Simulation summary

With PBE+D3, we obtain for Ni2Mo3O8 (nickel molybdenum oxide) in P63mc (remark: D3 may have made this false; in its own antiferromagnetic order) a magnetic moment per atom of 0.0 μ_B/atom.

Calculations on KYbSiS4 in P21 with r2SCAN+D3 (remark: in its own antiferromagnetic order) yield a magnetic moment per atom of 0.0 μ_B/atom.

Calculations on EuZnGeS4 in Fddd with PBE+D3 (remark: in its own antiferromagnetic order) yield a magnetic moment per atom of 0.0 μ_B/atom.

Calculations on Fe4O5 in Cmcm with PBE (remark: in its own antiferromagnetic order) yield a magnetic moment per atom of 0.0 μ_B/atom.

Calculations on KEuPSe4 in P21/m with r2SCAN+D3 yield a magnetic moment per atom of 1.0 μ_B/atom.

With MS2, we obtain for ferrous orthosilicate olivine a magnetic moment per atom of 0.0 μ_B/atom.

With B3LYP, we obtain for EuGa2Se4 (europium gallium selenide) in Fddd a magnetic moment per atom of 0.0 μ_B/atom.

Calculations on Ce3Ga3Ge2O10S3 in P-62c with LDA yield a magnetic moment per atom of 0.1 μ_B/atom.

With optB86b-vdW, we obtain for AlV4S8 (aluminum vanadium sulfide) in F-43m a magnetic moment per atom of 0.1 μ_B/atom.

With r2SCAN+U, we obtain for columbite cobalt niobate a magnetic moment per atom of 0.3 μ_B/atom.

When EuB6 (Pm-3m) is measured, the net moment is 1 μB/atom. Calculations on EuB6 (europium hexaboride) in Pm-3m with r2SCAN+rVV10 yield a magnetic moment per atom of 1.0 μ_B/atom.

As measured, MnNiSb (F-43m) has a saturation moment per atom of 1.33 μB (C1_b half-Heusler). Calculations on half-Heusler MnNiSb with HSE06+D3 yield a magnetic moment per atom of 1.4 μ_B/atom.

Calculations on manganese aluminum oxide spinel in Fd-3m with HSEsol (remark: in its own antiferromagnetic order) yield a magnetic moment per atom of 0.0 μ_B/atom.

Calculations on Eu3S4 in I-43d with PBE+D3 yield a magnetic moment per atom of 2.7 μ_B/atom.

With optB88-vdW, we obtain for trirutile cobalt antimonate (remark: in its own antiferromagnetic order) a magnetic moment per atom of 0.0 μ_B/atom.

Calculations on Mn3Sn intermetallic in P63/mmc with rVV10 (remark: in its own antiferromagnetic order) yield a magnetic moment per atom of 0.0 μ_B/atom.

Calculations on FeOCl in Pmmn with revPBE (remark: it relaxed far from the starting structure; in its own antiferromagnetic order) yield a magnetic moment per atom of 0.0 μ_B/atom.

Calculations on WAl4 intermetallic in Cm with LDA yield a magnetic moment per atom of 0.0 μ_B/atom.

Experiment gives GdPt2 (Fd-3m) a net moment of 2.33 μB/atom (roughly, by magnetic measurements). Calculations on GdPt2 in Fd-3m with optB88-vdW (remark: in its own antiferromagnetic order) yield a magnetic moment per atom of 0.0 μ_B/atom.

Calculations on La5Si3 (lanthanum silicide) in I4/mcm with r2SCAN yield a magnetic moment per atom of 0.1 μ_B/atom.

With RPBE, we obtain for Ni3TeO6 (nickel orthotellurate) in R3 a magnetic moment per atom of 0.2 μ_B/atom.

With r2SCAN+rVV10, we obtain for dhcp lanthanum a magnetic moment per atom of 0.0 μ_B/atom.

With revPBE, we obtain for LiCa3OsO6 (lithium calcium osmium oxide) in R-3c (remark: in its own antiferromagnetic order) a magnetic moment per atom of 0.0 μ_B/atom.

Measurements on NiCr2O4 (Fd-3m) find a saturation moment per atom of 0.043 μB (spinel). With RPBE, we obtain for NiCr2O4 (nickel chromite) in Fd-3m a magnetic moment per atom of 0.6 μ_B/atom.